Simulation summary

Within GGA-PBEsol, cubic KBaSb2O6 (Fm-3m) is found to have a room-temperature resistivity of 45 micro-ohm cm.

cubic Zr3CdN (Pm-3m) was studied in GGA-PBEsol, where its room-temperature resistivity equals 45 micro-ohm cm.

Within r²SCAN, TaAs (P-6m2) is found to have a room-temperature resistivity of 23 micro-ohm cm. Experiment gives TaAs (I41md) a resistivity of 35 μΩ cm (single crystal, 300 K).

Within r²SCAN, tetragonal BaGa3Al (I-4m2) is found to have a room-temperature resistivity of 28 micro-ohm cm.

Within r²SCAN, YThSb2 (R-3m) is found to have a room-temperature resistivity of 20 micro-ohm cm.

cubic Ni2TiAl (Fm-3m) was studied in GGA-PBEsol, where its room-temperature resistivity equals 42 micro-ohm cm.

Rh3BeH (P4/mmm) was studied in r²SCAN, where its room-temperature resistivity equals 19 micro-ohm cm.

ZrNbGa6 (P4/mmm) was studied in r²SCAN, where its room-temperature resistivity equals 17 micro-ohm cm.

Within r²SCAN, hexagonal YPd3H (P6_3/mmc) is found to have a room-temperature resistivity of 9 micro-ohm cm.

Within r²SCAN, tetragonal Th2GeAs (P4/mmm) is found to have a room-temperature resistivity of 22 micro-ohm cm.

cubic Ba2RhH6 (Fm-3m) was studied in r²SCAN, where its room-temperature resistivity equals 20 micro-ohm cm.

hexagonal ZrCuSn (P6_3mc) was studied in GGA-PBEsol, where its room-temperature resistivity equals 49 micro-ohm cm.

Within r²SCAN, trigonal Ni4Be3Si3 (P3m1) is found to have a room-temperature resistivity of 8 micro-ohm cm.

tetragonal Ba2IrH4 (I4/mmm) was studied in r²SCAN, where its room-temperature resistivity equals 18 micro-ohm cm.

Within r²SCAN, hexagonal ZrBeSi (P-6m2) is found to have a room-temperature resistivity of 14 micro-ohm cm.

Y2TiSb3 (R-3m) was studied in GGA-PBEsol, where its room-temperature resistivity equals 45 micro-ohm cm.

Within r²SCAN, hexagonal Ni3Ga2Ge (P6/mmm) is found to have a room-temperature resistivity of 10 micro-ohm cm.

Na2BH4 (P21/m) was studied in GGA-PBEsol, where its room-temperature resistivity equals 69 micro-ohm cm.

tetragonal MgRhH2 (P4/mmm) was studied in r²SCAN, where its room-temperature resistivity equals 6 micro-ohm cm.

ScRhH3 (Cmcm) was studied in r²SCAN, where its room-temperature resistivity equals 8 micro-ohm cm.

orthorhombic LaSn (Cmcm) was studied in r²SCAN, where its room-temperature resistivity equals 61 micro-ohm cm.

Within GGA-PBEsol, trigonal Sc2PCl2 (P-3m1) is found to have a room-temperature resistivity of 25 micro-ohm cm.

orthorhombic LaCu3Al2 (Cmmm) was studied in r²SCAN, where its room-temperature resistivity equals 16 micro-ohm cm.

L12 TaRh3 (Pm-3m) was studied in GGA-PBEsol, where its room-temperature resistivity equals 8 micro-ohm cm.